Q: What does DFT-r2SCAN give for the (110) surface of Al2MnCu in P4/mmm (7.9 Å film) (remark: doubtful: it includes the strain energy of another functional's geometry)?
A: The surface energy is 1.48 J/m².

Task: estimate the MACE-MPA-0 (machine-learned potential) result for FeCl3 in P312 (remark: doubtful: it includes the strain energy of another functional's geometry).
Answer: formation energy -0.80 eV per atom
In the lab, FeCl3 (R-3) shows a formation enthalpy of -399.4 kJ/mol (298.15 K, quoted from published thermochemical data).

Q: What does HSE06@PBE give for a two-dimensional structure of Sb2 Se1 Te2 in #6 (2-layer stack) (remark: doubtful)?
A: The electron affinity is 4.42 eV.

Task: estimate the PBE+D3 result for tin zinc oxide (Sn3ZnO4) in #38.
Answer: mean electron effective mass 0.40 electron masses

Q: What does MACE-MPA-0 (machine-learned potential) give for a neutral V vacancy in HfVN2 in P-6m2 (32-atom cell, from the pure elements)?
A: The formation energy is 0.62 eV.

Task: estimate the MACE-MPA-0 (machine-learned potential) result for the (001) surface of cobalt nickel silicide (CoNi2Si6) in #71 (5.7 Å slab).
Answer: surface energy 1.37 J/m²

Q: What does r2SCAN+rVV10 give for the (001) surface of MoPt2-type VNi2 (15.0 Å slab)?
A: The work function is 5.01 eV.

Task: estimate the PET-MAD-S 1.6 (machine-learned potential) result for the (100) surface of gallium aluminum antimonide (Ga2AlSb3) in #44 (6.5 Å slab).
Answer: surface energy 0.62 J/m²

Task: estimate the DFT-PBEsol result for antimony substituting for selenium in Cd4 S2 Se1 Te1 in #25 (substituted fraction x = 1/4).
Answer: substitution energy 2.16 eV

Task: estimate the DFT-r2SCAN result for the (110) surface of La1 O1 S1 in #64 (13.4 Å slab).
Answer: calculated smallest direct gap 2.170 eV

Task: estimate the DFT-PBE result for yttrium substituting for lanthanum in CaCu5-type LaCu5 in #191 (substituted fraction x = 1/6).
Answer: density of states within about 0.4 eV of the Fermi level 0.591 states/eV per atom

Task: estimate the DFT-r2SCAN result for the (111) surface of rubidium osmium bromide (Rb2OsBr6) in #225 (6.0 Å slab).
Answer: work function 5.11 eV

Task: estimate the MACE-MPA-0+D3(BJ) (machine-learned potential) result for Se substituting for S in SbSI in Pnma (1 in 8).
Answer: substitution energy 0.19 eV

Task: estimate the DFT-HSE06 result for the (110) surface of GeS2-II (9.8 Å slab).
Answer: ionization potential 7.38 eV

Task: estimate the DFT-PBEsol result for the (111) surface of L12 Ni3Fe (8.1 Å slab).
Answer: net magnetic moment 1.21 μB per atom

Task: estimate the HSEsol result for a two-dimensional structure of Sb1 Sc1 Sn1 Te4 in #160 (number of layers: 1) (remark: doubtful).
Answer: ionization potential 4.65 eV

Q: What does DFT-PBEsol give for the (010) surface of ruthenium iridium oxide (RuIrO4) in #65 (6.3 Å slab)?
A: The work function is 5.93 eV.

Task: estimate the DFT-r2SCAN result for iron substituting for ruthenium (next to 5 Pd, 3 Re and 4 Ru) in Re-Ru-Pd compound Re2Ru3Pd3 in #2 (substituted fraction x = 1/12).
Answer: density of states within about 0.4 eV of the Fermi level 1.017 states/eV per atom, spin polarisation near the Fermi level -0.68 %, net spin moment of the cell 2.18 μB and largest spin moment on one atom 3.089 μB

Q: What does revPBE give for C4 Si3 Ta1 in #156?
A: The density of states within about 0.4 eV of the Fermi level is 0.275 states/eV per atom.

Q: What does PBE+D3(BJ) give for a two-dimensional structure of cadmium zinc chloride (Cd2ZnCl6) in #12 (number of layers: 1)?
A: The mean distance to the nearest neighbour is 2.528 Å, the height between the outermost atoms is 2.865 Å and the lattice constant a is 6.497 Å.

Q: What does DFT-PBEsol give for the (110) surface of zinc-blende GaP in F-43m (9.6 Å film)?
A: The ionization potential is 5.32 eV.
In experiments on it, the ionisation energy is 6.01 eV ((110) face).

Task: estimate the MACE-MPA-0 (machine-learned potential) result for the (11-20) surface of Pt-Ni-Cu-Al compound Pt2NiCuAl5 in #156 (8.1 Å slab).
Answer: surface energy 1.08 J/m²

Task: estimate the PBE+D3(BJ) result for a sheet of Sn2GeSe6 in C2/m (1 layer).
Answer: mean distance to the nearest neighbour 2.645 Å, height between the outermost atoms 3.252 Å, lattice constant a 3.752 Å and lattice constant b 19.50 Å

Task: estimate the DFT-PBE result for iron substituting for copper (next to 1 Au, 1 Cu and 6 Sn) in Au-Cu-Sn compound AuCu3Sn4 in #164 (substituted fraction x = 1/12) (remark: doubtful: it includes the strain energy of another functional's geometry).
Answer: substitution energy 0.71 eV

Task: estimate the DFT-PBEsol result for a neutral Mn vacancy in MnO in R-3m (28-atom cell).
Answer: calculated widest gap near the Fermi level 0.683 eV and calculated gap between filled and empty levels 0.000 eV
Experiment gives undoped MnO (Fm-3m) a band gap of 3.7 eV.

Q: What does HSE06@PBE give for the (100) surface of Pb6 S3 Se2 Te1 in #12 (19.2 Å slab)?
A: The ionization potential is 4.58 eV.

Q: What does vdW-DF-C09 give for the (11-20) surface of Mg1 S1 Se4 Zn4 in #160 (8.0 Å slab)?
A: The ionization potential is 6.01 eV.

Task: estimate the DFT-PBEsol result for the (010) surface of Al2 In2 N3 P1 in #8 (5.3 Å slab).
Answer: surface energy 1.20 J/m²

Q: What does PET-OMat-S (machine-learned potential) give for As1 Re2 S7 Sn2 in #156 (dopants close together) (remark: doubtful: it includes the strain energy of another functional's geometry)?
A: The interaction energy of the pair (negative for attraction) is 0.197 eV.

Task: estimate the MACE-MPA-0+D3(BJ) (machine-learned potential) result for Cd4 Hg4 S1 Se4 Te3 in #44.
Answer: volume 31.0 Å³ per atom

Q: What does DFT-PBEsol give for a neutral silicon vacancy (site 3 of 4) in hafnium titanium silicide (HfTiSi4) in #38 (30-atom host supercell)?
A: The density of states within about 0.4 eV of the Fermi level is 0.294 states/eV per atom.

Q: What does DFT-PBEsol give for the Fe-Co-Al compound Fe3Co2Al in #123?
A: The lowest optical phonon at the zone centre (negative if imaginary) is 145.2 cm⁻¹.